Calculated properties

r2SCAN predicts that the magnesium iridium oxide Mg2IrO4 in C222_1 has an atomic volume of 11 A^3/atom.

r2SCAN gives the copper niobium oxide Cu5NbO4 in P2/c an atomic volume of 12 A^3/atom.

r2SCAN+rVV10 gives 2M-WS2 (spin polarisation off) an atomic volume of 18 A^3/atom. Experimentally, WS2 (R3m) has a volume of 17.74 Å³/atom (diffraction).

r2SCAN predicts that intermetallic VCr2Cu in Cmme has an atomic volume of 13 A^3/atom.

r2SCAN gives ordered Sn0.7Ge0.3 in C2/m an atomic volume of 31 A^3/atom.

r2SCAN+U predicts that Li5Mn7O16 in P2/m has an atomic volume of 10 A^3/atom.

r2SCAN gives Hf2NbFe in Amm2 an atomic volume of 18 A^3/atom.

r2SCAN+rVV10 gives GeSb2Se6 in P2_1/c (spin polarisation off) an atomic volume of 33 A^3/atom.